[revPBE+D3] PbB4O7 (Pmn21): average volume per atom = 8.7 A^3/atom; vs experimental value: volume = 8.58 Å³/atom (293 K, diffraction)
[vdW-DF3-opt2] orthorhombic ZnSiN2: E_f = -0.93 eV/atom
[HSE06] LiMnPO4 (Pnma), on the r2SCAN+D4 structure (remark: on the structure from r²SCAN+D4, of the electrons alone, at long wavelengths): refractive index n = 1.68, birefringence = 0.0150; vs experimental value: refractive index = 1.673 (lithiophilite, at 589 nm, middle principal value), size of the birefringence = 0.014 (lithiophilite, at 589 nm, approximate maximum birefringence)
[HSEsol] LiBa4Ta3O12 (#186) (remark: of the electrons alone, at long wavelengths): refractive index n = 2.05, birefringence = 0.0560
[r²SCAN+rVV10] kotoite-type Ni3(BO3)2 (remark: in its own antiferromagnetic order): net magnetic moment μ = 0.00 μB/atom
[r²SCAN+D3] Fe3Al2Si4 (#63): a-axis length = 3.612 Å, b = 12.058 Å, lattice parameter c = 9.924 Å; vs experimental value: a = 3.669, b = 12.385, c = 10.147 Å (293 K, diffraction, on the paper's own axes)
[LAK] Li2WO3(TeO3) (#14): average volume per atom = 12.6 A^3/atom; vs experimental value: volume = 12.21 Å³/atom (293 K, diffraction)
[r²SCAN+D4] mullite-type BiMn2O5: rigidity modulus μ of the isotropic aggregate = 76.2 GPa, E (polycrystalline average) = 196 GPa, orientation-averaged Poisson's ratio = 0.287, elastic stiffness coefficient c11 = 172 GPa, elastic stiffness coefficient c12 = 112 GPa, elastic stiffness coefficient c13 = 94.5 GPa
[MS2] zinc-blende AlAs (F-43m): rigidity modulus μ of the isotropic aggregate = 45.3 GPa, E (polycrystalline average) = 114 GPa, orientation-averaged Poisson's ratio = 0.255, elastic stiffness coefficient c11 = 119 GPa, elastic stiffness coefficient c12 = 56.8 GPa, elastic stiffness coefficient c13 = 56.8 GPa; vs experimental value: shear modulus = 42.4 GPa, Young's modulus = 116 GPa, Poisson's ratio = 0.27, C11 = 119.9 GPa (zincblende), C12 = 57 GPa
[HSE06+D3] CrF2 (P21/c) (remark: D3 may have made this false): theoretical minimum direct band gap = 3.93 eV
[r²SCAN+D4] Ta5Ge3 (#140): a-axis length = 6.618 Å, lattice parameter c = 12.003 Å; vs experimental value: a = 6.599, c = 12.01 Å (α)
[r²SCANh] CaTe2O5 (#14): theoretical bandgap = 4.68 eV